{"formula": "WTaCSi", "sg": "P3m1", "case": "with the lattice vectors of WMoCSi", "xc": "DFT (PBEsol)", "remark": "doubtful", "intrinsic resistivity at 300 K [μΩ-cm]": 79.0}
{"formula": "TiWCuAl", "sg": "F-43m", "xc": "DFT (r2SCAN)", "intrinsic resistivity at 300 K [μΩ-cm]": 73.4}
{"formula": "α-Ti", "sg": "P63/mmc", "case": "at 6 GPa", "xc": "DFT (PBEsol)", "intrinsic resistivity at 300 K [μΩ-cm]": 47.3, "expt.": "Ti (hcp, P63/mmc) at ambient pressure: resistivity 40 μΩ cm (298 K)"}
{"formula": "W3Re2", "sg": "R-3m", "xc": "DFT (PBEsol)", "intrinsic resistivity at 300 K [μΩ-cm]": 14.4}
{"formula": "LaMg2Ge2", "sg": "P-3m1", "xc": "DFT (PBEsol)", "intrinsic resistivity at 300 K [μΩ-cm]": 21.2}
{"formula": "Nb3ZrN4", "sg": "P-6m2", "case": "with the lattice vectors of Hf3ZrN4", "xc": "DFT (PBEsol)", "intrinsic resistivity at 300 K [μΩ-cm]": 48.7}
{"formula": "Ta2WCu", "sg": "P4/mmm", "xc": "DFT (r2SCAN)", "intrinsic resistivity at 300 K [μΩ-cm]": 32.6}
{"formula": "ScAg2", "sg": "I4/mmm", "xc": "DFT (PBEsol)", "intrinsic resistivity at 300 K [μΩ-cm]": 9.1}
{"formula": "ZnIn2", "sg": "Fm-3m", "xc": "DFT (r2SCAN)", "intrinsic resistivity at 300 K [μΩ-cm]": 8.5}
{"formula": "Nb3Al5", "sg": "P4/mmm", "xc": "DFT (PBEsol)", "intrinsic resistivity at 300 K [μΩ-cm]": 47.2}
{"formula": "MoP", "sg": "P-6m2", "case": "at 4 GPa", "xc": "DFT (PBEsol)", "intrinsic resistivity at 300 K [μΩ-cm]": 9.6}
{"formula": "VMoN2", "sg": "P-6m2", "xc": "DFT (PBEsol)", "intrinsic resistivity at 300 K [μΩ-cm]": 35.0}
{"formula": "HfTa3Al2C2", "sg": "P3m1", "case": "with the lattice vectors of HfZr3Al2C2", "xc": "DFT (PBEsol)", "intrinsic resistivity at 300 K [μΩ-cm]": 40.9}
{"formula": "CaCu5-type YCu5", "xc": "DFT (r2SCAN)", "intrinsic resistivity at 300 K [μΩ-cm]": 8.9}
{"formula": "L12 ZrIr3", "xc": "DFT (r2SCAN)", "intrinsic resistivity at 300 K [μΩ-cm]": 9.3}
{"formula": "C15 TaV2", "xc": "DFT (r2SCAN)", "remark": "doubtful", "intrinsic resistivity at 300 K [μΩ-cm]": 115.0}
{"formula": "ordered Nb0.5Ta0.5N", "sg": "P-3m1", "xc": "DFT (PBEsol)", "intrinsic resistivity at 300 K [μΩ-cm]": 16.9}
{"formula": "B32 LiZn", "case": "shear strain of +3.6% between the [001] and [110] directions", "xc": "DFT (PBEsol)", "intrinsic resistivity at 300 K [μΩ-cm]": 7.5}
{"formula": "B2 MgY", "xc": "DFT (PBEsol)", "intrinsic resistivity at 300 K [μΩ-cm]": 47.3}
{"formula": "NbMoN2", "sg": "Imm2", "case": "with the lattice vectors of WMoN2", "xc": "DFT (PBEsol)", "intrinsic resistivity at 300 K [μΩ-cm]": 15.4}
{"formula": "Ti3MoAl2N2", "sg": "P3m1", "xc": "DFT (PBEsol)", "intrinsic resistivity at 300 K [μΩ-cm]": 24.3}
{"formula": "fcc Ca", "xc": "DFT (r2SCAN)", "intrinsic resistivity at 300 K [μΩ-cm]": 5.9, "expt.": "resistivity 3.42 μΩ cm (under normal conditions)"}
{"formula": "body-centered cubic Na", "xc": "DFT (PBEsol)", "intrinsic resistivity at 300 K [μΩ-cm]": 3.6, "expt.": "resistivity 4.88 μΩ cm (298 K)"}
{"formula": "Hf2RuC", "sg": "P63/mmc", "case": "with the lattice vectors of Ti2RuC", "xc": "DFT (PBEsol)", "intrinsic resistivity at 300 K [μΩ-cm]": 16.2}
{"formula": "B1 ScS", "case": "+3% biaxial strain parallel to (111), zero out-of-plane strain", "xc": "DFT (PBEsol)", "remark": "doubtful", "intrinsic resistivity at 300 K [μΩ-cm]": 45.8, "expt.": "unstrained ScS (Fm-3m): resistivity 20 μΩ cm (300 K)"}
{"formula": "rock-salt SnAs", "case": "[001] axis strained uniaxially by -1%", "xc": "DFT (r2SCAN)", "intrinsic resistivity at 300 K [μΩ-cm]": 9.0, "expt.": "unstrained SnAs (Fm-3m): resistivity 50 μΩ cm (298 K)"}
{"formula": "AuCu3-type YIn3", "sg": "Pm-3m", "xc": "DFT (r2SCAN)", "intrinsic resistivity at 300 K [μΩ-cm]": 13.2, "expt.": "resistivity 8 μΩ cm (single crystal, 295 K, four-wire resistance)"}
{"formula": "RuIrAlCu", "sg": "P3m1", "xc": "DFT (PBEsol)", "intrinsic resistivity at 300 K [μΩ-cm]": 23.2}
{"formula": "rock-salt TiN", "case": "[111] axis strained uniaxially by +2%", "xc": "DFT (PBEsol)", "intrinsic resistivity at 300 K [μΩ-cm]": 15.0, "expt.": "unstrained TiN (Fm-3m): resistivity 21.7 μΩ cm (bulk)"}
{"formula": "Pd", "sg": "Fm-3m", "case": "[001] axis strained uniaxially by -1.2%", "xc": "DFT (PBEsol)", "intrinsic resistivity at 300 K [μΩ-cm]": 8.2, "expt.": "unstrained Pd (Fm-3m): resistivity 11 μΩ cm (bulk)"}
{"formula": "ZrTaCN", "sg": "P3m1", "xc": "DFT (r2SCAN)", "intrinsic resistivity at 300 K [μΩ-cm]": 23.5}
{"formula": "bcc Mo", "case": "at 15 GPa", "xc": "DFT (PBEsol)", "intrinsic resistivity at 300 K [μΩ-cm]": 4.5, "expt.": "Mo (Im-3m) at ambient pressure: resistivity 5 μΩ cm (bulk)"}